Computed values

With PBEsol, we obtain for BaZrO3 (I4/mcm) an isotropic shear modulus μ (Hill approximation) of 78.31 GPa, an E_VRH of 201.4 GPa, a c11 of 264.4 GPa, a c12 of 93.29 GPa, a c13 of 94.59 GPa and a c33 of 324.0 GPa. As measured, BaZrO3 (Pm-3m) has a Young's modulus of 240.5 GPa (polycrystal, 96% dense, 298 K). As measured, BaZrO3 (cubic perovskite, Pm-3m) has a shear modulus of 103 GPa.

With PBE, we obtain for Pb6SSe5 (P2/m) an isotropic shear modulus μ (Hill approximation) of 27.60 GPa, an E_VRH of 69.38 GPa and a Poisson's ratio νH in the Hill approximation of 0.257.

Calculations on zinc-blende SnC (F-43m) with MACE-MPA-0 (machine-learned potential) yield an isotropic shear modulus μ (Hill approximation) of 48.25 GPa, an E_VRH of 129.2 GPa, a c11 of 166.6 GPa, a c12 of 117.3 GPa, a c44 of 75.48 GPa and a max. Γ phonon freq. (computed cell) of 507.9 cm^-1.

With PBEsol, we obtain for ScGaO3 (C2/m) an isotropic shear modulus μ (Hill approximation) of 65.03 GPa, an E_VRH of 170.8 GPa, a Poisson's ratio νH in the Hill approximation of 0.314, a longitudinal wave velocity of the polycrystalline aggregate of 7.220 km s⁻¹ and a S-wave velocity of the polycrystalline material of 3.762 km s⁻¹.

With PET-MAD-S 1.6 (machine-learned potential), we obtain for PbGe2Si9C12 (P3m1) an isotropic shear modulus μ (Hill approximation) of 159.3 GPa, an E_VRH of 377.4 GPa, a max. Γ phonon freq. (computed cell) of 857.5 cm^-1, a ΔE_mix vs. P-43m PbSi3C4 and P-43m GeSi3C4 of 4.307 meV atom⁻¹, a Poisson's ratio νH in the Hill approximation of 0.185 and a longitudinal wave velocity of the polycrystalline aggregate of 9.430 km s⁻¹.

With LDA, we obtain for B1 LuN (remark: doubtful) an isotropic shear modulus μ (Hill approximation) of 162.3 GPa, an E_VRH of 386.7 GPa, a c11 of 448.4 GPa, a c12 of 88.65 GPa, a c44 of 151.6 GPa and a Poisson's ratio νH in the Hill approximation of 0.191.

With PET-OMAD-S+D3(BJ) (machine-learned potential), we obtain for AsPI6 (R3) an isotropic shear modulus μ (Hill approximation) of 13.86 GPa, an E_VRH of 34.30 GPa, a max. Γ phonon freq. (computed cell) of 254.8 cm^-1, a ΔE_mix vs. R-3 PI3 and R-3 AsI3 of 2.277 meV atom⁻¹ and a Poisson's ratio νH in the Hill approximation of 0.238.

Calculations on TaTi3O8 (Pmmm) with MACE-MPA-0 (machine-learned potential) yield an isotropic shear modulus μ (Hill approximation) of 89.32 GPa, an E_VRH of 232.2 GPa, a max. Γ phonon freq. (computed cell) of 669.8 cm^-1, a Poisson's ratio νH in the Hill approximation of 0.300, a longitudinal wave velocity of the polycrystalline aggregate of 7.442 km s⁻¹ and a S-wave velocity of the polycrystalline material of 3.979 km s⁻¹.

Calculations on AgCu5I6 (Pm) with SevenNet-0 (machine-learned potential) yield an isotropic shear modulus μ (Hill approximation) of 10.64 GPa and an E_VRH of 29.20 GPa.

Calculations on SnGe2O6 (C2) with SevenNet-0 (machine-learned potential) yield an isotropic shear modulus μ (Hill approximation) of 16.56 GPa, an E_VRH of 41.77 GPa, a max. Γ phonon freq. (computed cell) of 837.1 cm^-1, a Poisson's ratio νH in the Hill approximation of 0.261, a longitudinal wave velocity of the polycrystalline aggregate of 3.467 km s⁻¹ and a S-wave velocity of the polycrystalline material of 1.971 km s⁻¹.

With PET-OMAD-S+D3(BJ) (machine-learned potential), we obtain for Bi2InSbTe6 (Cm) an isotropic shear modulus μ (Hill approximation) of 18.77 GPa, an E_VRH of 49.58 GPa and a Poisson's ratio νH in the Hill approximation of 0.321.

Calculations on YBiGa2O6 (R3) with MACE-MPA-0 (machine-learned potential) yield an isotropic shear modulus μ (Hill approximation) of 54.96 GPa, an E_VRH of 143.5 GPa, a max. Γ phonon freq. (computed cell) of 618.0 cm^-1, a ΔE_mix vs. R3c BiGaO3 and R3c YGaO3 of 10.52 meV atom⁻¹, a Poisson's ratio νH in the Hill approximation of 0.305 and a longitudinal wave velocity of the polycrystalline aggregate of 5.201 km s⁻¹.

Calculations on Li3AlGa2O6 (C2/m) with PBEsol yield an isotropic shear modulus μ (Hill approximation) of 131.6 GPa, an E_VRH of 318.5 GPa, a max. Γ phonon freq. (computed cell) of 714.6 cm^-1 and a ΔE_mix vs. P4/mmm LiGaO2 and P4/mmm LiAlO2 of 3.360 meV atom⁻¹.

With SevenNet-0 (machine-learned potential), we obtain for In3PAsSb (P3m1) an isotropic shear modulus μ (Hill approximation) of 13.74 GPa, an E_VRH of 36.93 GPa, a c11 of 57.53 GPa, a c12 of 29.50 GPa, a c13 of 29.10 GPa and a c33 of 65.35 GPa.

With SevenNet-0+D3(BJ) (machine-learned potential), we obtain for AlInGa4As6 (Cm) an isotropic shear modulus μ (Hill approximation) of 24.92 GPa, an E_VRH of 66.03 GPa, a max. Γ phonon freq. (computed cell) of 307.2 cm^-1 and a ΔE_mix vs. Imm2 InGa2As3 and Imm2 AlGa2As3 of 1.781 meV atom⁻¹.

Calculations on InAlO3 (C2/m) with MACE-MPA-0+D3(BJ) (machine-learned potential) yield an isotropic shear modulus μ (Hill approximation) of 65.72 GPa, an E_VRH of 171.8 GPa, a max. Γ phonon freq. (computed cell) of 768.0 cm^-1, a Poisson's ratio νH in the Hill approximation of 0.307, a longitudinal wave velocity of the polycrystalline aggregate of 6.693 km s⁻¹ and a S-wave velocity of the polycrystalline material of 3.530 km s⁻¹.